At the PBE+SOC level, hawleyite (CdS) ([111] axis strained uniaxially by +1.2%) shows a calculated band-gap energy of 1.08 eV. Experimentally, unstrained CdS (sphalerite, F-43m) has a band gap of 2.42 eV (298 K).
According to HSE06@PBE, Na$_{2}$O [Fm$\bar{3}$m] has a calculated band-gap energy of 3.48 eV.
According to HSE06@PBE, cubic antiperovskite K$_{3}$BrO has a calculated band-gap energy of 2.44 eV.
At the rSCAN level, PbCl$_{2}$ [Fm$\bar{3}$m] (constrained to the BaCl$_{2}$ lattice) shows a calculated band-gap energy of 3.78 eV. As measured, PbCl2 (Pnma) has a band gap of 4.86 eV (probably a direct gap, at an unstated temperature, from optical spectra, on microcrystals embedded in NaCl).
At the DFT (PBEsol) level, TaTiRu$_{2}$ [P4/mmm] shows a calculated band-gap energy of 0.00 eV.
According to r2SCAN meta-GGA, SrCu$_{2}$P$_{2}$ [I4/mmm] (constrained to the SrCu$_{2}$As$_{2}$ lattice) has a calculated band-gap energy of 0.00 eV.
At the DFT-LDA level, BeCdSSe [P3m1] (biaxial ε$_{∥}$ = -1.5%, (0001) plane) shows a calculated band-gap energy of 0.68 eV.
At the r2SCAN meta-GGA level, wurtzite ZnSe [P63mc] shows a calculated band-gap energy of 1.91 eV. When it is measured, the band gap is 2.8 eV (wurtzite, 0 K, direct).